DFT results

Q: What does r2SCAN+SOC give for GeSi₅C₆ (P3m1)?
A: The ΔHf is -0.23 eV atom⁻¹.

Experimentally, BaCl2 (Fm-3m) has a volume of 32.95 Å³/atom (diffraction).
Task: estimate the LDA result for cubic BaCl₂.
Answer: mean atomic volume 30.7 Å^3/atom